Computed values

DD-RSH-CAM run on rhombohedral Zn2SeTe (R3m, no. 160), Te_Zn^× (next to 1 Se and 3 Te), 28 atoms/cell finished: computed widest band gap in the vicinity of the Fermi level = 1.550 eV, computed electronic gap between occupied and empty levels = 1.550 eV; vs lab value: undoped ZnSe0.5Te0.5 (alloy, F-43m): band gap = 2.3 eV
DFT-LDA run on monoclinic Ti8Ir2Ga (C2/m, no. 12), (110) surface, thickness t = 8.2 Å finished: WF = 3.0 eV
HSE run on orthorhombic La5AuSn2 (Pbam, no. 55), Sb_Sn, 12.5% Sb-doped finished: DOS near EF (about ±0.4 eV) = 0.742 states/eV per atom
GGA-PBEsol run on W5Ag2 (C2/m), (110) surface, 8.7 Å film finished: surface energy = 2.9 J/m^2
DFT-LDA run on triclinic Pt4Sn3GeSe4 (P1, no. 1) (remark: doubtful: it includes the strain energy of another functional's geometry) finished: formation energy from the elements = -0.5 eV atom⁻¹
r²SCAN run on trigonal HfNb7C6Si2 (P3m1, no. 156), W_Nb (site 5 of 7), 14.3% W-doped finished: DOS near EF (about ±0.4 eV) = 0.360 states/eV per atom
GGA-PBEsol run on monoclinic Cu2ZnSiS3Se (Cm, no. 8), (010) surface, thickness t = 11.1 Å finished: surface energy = 0.6 J/m^2
SOGGA run on monoclinic Ba4GaFeSe2 (Pm, no. 6) finished: total magnetic moment per atom = 0.3 μ_B/atom
AK13 run on tetragonal Hg2GeTe4 (I-4, no. 82), In_Hg (site 1 of 2), 1 of 10 replaced finished: computed widest band gap in the vicinity of the Fermi level = 0.758 eV, computed electronic gap between occupied and empty levels = 0.000 eV; vs lab value: undoped Hg2GeTe4 (I-4): band gap = 0.4 eV (polycrystal, Goldsmid-Sharp estimate from the measured Seebeck maximum)
r2SCAN+rVV10 run on monoclinic Pb2HgO2Cl2 (C2/m, no. 12) finished: avg. interlayer spacing = 6.558 Å
rev-vdW-DF2 run on trigonal NbWSe2Te2 (P3m1, no. 156), vanadium dopant on a Nb site (next to 3 Se and 3 Te), 16.7% V-doped finished: DOS near EF (about ±0.4 eV) = 0.448 states/eV per atom, spin polarization near EF = -2.42 %, maximum spin magnetic moment on a single atom = 1.100 μ_B
GGA-PBEsol run on trigonal Y2Pt4InAl (P-3m1, no. 164), (10-10) surface, thickness t = 11.5 Å finished: DOS near EF (about ±0.2 eV) = 0.502 states/eV per atom
optPBE-vdW run on monoclinic double perovskite Sr2ScNbO6, (010) surface, thickness t = 5.7 Å finished: ionization energy = 5.1 eV
r²SCAN run on trigonal Sc3PdAl3Si2 (P31m, no. 157), As_Si, 1 of 6 replaced (remark: doubtful: the average over energy may be far from the value at the Fermi level itself, and can even change the other way) finished: DOS near EF (about ±0.4 eV) = 0.422 states/eV per atom
PET-OMAD-S (machine-learned potential) run on Ba2Pd4ZnIn3 (C222), neutral Pd-on-In antisite (4-fold site), 30-atom cell, from the pure elements finished: defect formation enthalpy ΔHf = 0.6 eV
HSE run on trigonal GeBi4Te7 (P-3m1, no. 164), Se_Te (site 3 of 4), 1 of 21 replaced finished: computed widest band gap in the vicinity of the Fermi level = 0.903 eV, computed electronic gap between occupied and empty levels = 0.903 eV; vs lab value: undoped GeBi4Te7 (P-3m1): band gap = 0.21 eV (electrical resistivity)
r²SCAN run on orthorhombic AgCu2GaS4 (Pmn2_1, no. 31), (010) surface, thickness t = 12.7 Å finished: computed energy band gap = 0.0 eV
MACE-MPA-0 (machine-learned potential) run on orthorhombic Zr3Co4Si4 (Immm, no. 71) finished: formation energy from the elements = -0.8 eV atom⁻¹
PET-OMat-S (machine-learned potential) run on hexagonal W2SeTe3 (P-6m2, no. 187), V_Se^×, 48 atoms per supercell, pure elements as reference (remark: doubtful: it includes the strain energy of another functional's geometry) finished: defect formation enthalpy ΔHf = 3.4 eV
GGA-PBEsol run on tetragonal RuNbO4 (P-42_1m, no. 113), Se_O (next to 1 Nb and 2 Ru), 1 of 16 replaced finished: ΔE_sub = 4.3 eV
mBEEF run on monoclinic TaPt5 (C2/m, no. 12) finished: DOS near EF (about ±0.2 eV) = 0.665 states/eV per atom
OFR2 run on trigonal RbLiGeF6 (P312, no. 149) (remark: doubtful: it includes the strain energy of another functional's geometry) finished: formation energy from the elements = -2.7 eV atom⁻¹
r2SCAN+D3(BJ)-ATM run on tetragonal TiCu2Ge (P4/mmm, no. 123), V_Cu^×, 32 atoms per supercell, pure elements as reference finished: defect formation enthalpy ΔHf = 1.0 eV
M05-2X run on orthorhombic SiO2 (Ibam, no. 72), Be_Si (site 2 of 2), 1 of 12 replaced (remark: doubtful) finished: computed widest band gap in the vicinity of the Fermi level = 4.849 eV; vs lab value: undoped SiO2 (α-quartz, P3121): band gap = 8.9 eV